Computed values

According to vdW-DF-C09, PtPdGeSi in Pmn21 (on the lattice of PtNiGeSi) has a theoretical band gap of 0.00 eV.

According to HSE06, InBiTa2O8 in P-1 (under biaxial strain of +0.8% in the (001) plane) has a theoretical band gap of 4.44 eV.

At the HSE06 level, aluminum nitride (AlN) shows a theoretical band gap of 5.63 eV. When it is measured, the band gap is 6.3 eV (hexagonal).

At the PBEsol+DMFT level, MnCo3Se4 in P-43m shows a theoretical band gap of 2.10 eV.

At the GW (G₀W₀@r²SCAN) level, Cd2Mg2S3Te in R3m shows a theoretical band gap of 1.45 eV.

According to BEEF-vdW, Sc3GaO in Pm-3m has a theoretical band gap of 0.00 eV.

According to DD-RSH-CAM, Ga2Al3P3As2 in Imm2 has a theoretical band gap of 2.29 eV.

According to LDA, Ag2ZnSn in Cmmm has a theoretical band gap of 0.00 eV.

At the r2SCAN level, cesium tetrafluoroaluminate (CsAlF4) in P4/mmm (in the RbAlF4 lattice) shows a theoretical band gap of 8.39 eV.

According to evGW0@PBEsol, delafossite CuGaO2 in R-3m (-0.5% biaxial strain in the (10-10) plane) has a theoretical band gap of 2.42 eV. Experimentally, unstrained CuGaO2 (R-3m) has a band gap of 2.55 eV (powder, optical absorption).

At the vdW-DF-cx level, MoAu in Pmmn (in the TaAu lattice) shows a theoretical band gap of 0.00 eV.

At the GW (G₀W₀@HSE06) level, CuPt-ordered Ga0.5Al0.5As (under biaxial strain of -1.5% in the (0001) plane) shows a theoretical band gap of 2.00 eV.

At the HISS+SOC level, Cu2HgSnSSe3 in Cm shows a theoretical band gap of 0.92 eV.

At the LDA level, Hf2Mo2CN3 in P4/mmm shows a theoretical band gap of 0.00 eV.

According to HSE06, HfTaAl in Ima2 (in the HfTaGa lattice) has a theoretical band gap of 0.00 eV.

At the rMGGAC level, chalcopyrite cadmium germanium phosphide in I-42d (under biaxial strain of -2% in the (110) plane) shows a theoretical band gap of 1.74 eV. Experimentally, unstrained CdGeP2 (I-42d) has a band gap of 1.7 eV (single crystal, absorption edge and electroreflectance).

At the PBEsol level, NaMoAl2F6 in Fm-3m (on the lattice of NaMoTl2F6) shows a theoretical band gap of 0.36 eV.

According to r²SCANh, CuNbO3 in C2/m (+2% biaxial strain in the (001) plane) has a theoretical band gap of 1.90 eV. Experiment gives unstrained CuNbO3 (C2/m) a band gap of 2.0 eV (approximate value).

At the HSE06 level, ZrHfAlC in P-3m1 (on the lattice of ZrNbAlC) shows a theoretical band gap of 0.00 eV.

According to DD-r²SCANH, NaHClF in Pmn21 has a theoretical band gap of 9.03 eV.

According to GW (G₀W₀@r²SCAN), ordered Ti0.5Zr0.5O2 in Pmc21 (in the TiGeO4 lattice) has a theoretical band gap of 5.04 eV. As measured, unstrained Ti0.5Zr0.5O2 (alloy, Pbcn) has a band gap of 3.65 eV (diffuse reflectance at room temperature).

According to HISS, Cs2TeCl4Br2 in I4/mmm has a theoretical band gap of 3.31 eV.

According to r²SCAN+D3(BJ)-ATM, Ba4Zn3HgAs4 in P1 has a theoretical band gap of 0.61 eV.

According to HSE06, C3Si5 in I-42m has a theoretical band gap of 0.86 eV.

According to HSE06, TaAuNi2 in I4/mmm has a theoretical band gap of 0.00 eV.

According to DD-RSH-CAM, ScCuOS in P4/nmm (at 5 GPa) has a theoretical band gap of 3.35 eV.

According to HSE06, AgZn2GaS4 in I-42m has a theoretical band gap of 2.69 eV.

According to optB88-vdW, CaAuAs in P-6m2 (+3% strain applied along the [1-100] axis) has a theoretical band gap of 0.00 eV.

According to evGW@r²SCAN, InAl3AsSb3 in R3m (in the GaAl3AsSb3 lattice) has a theoretical band gap of 0.81 eV.

At the HSE06 level, NaLaAuSb in F-43m (in the NaLaAuBi lattice) shows a theoretical band gap of 0.48 eV.

According to GW (G₀W₀@r²SCAN), CaAgI2Br in C2 has a theoretical band gap of 4.09 eV.

According to TM, Sr8RuIr3 in Pm-3m (+2% uniaxial deformation along [111], cell otherwise fixed) has a theoretical band gap of 0.00 eV.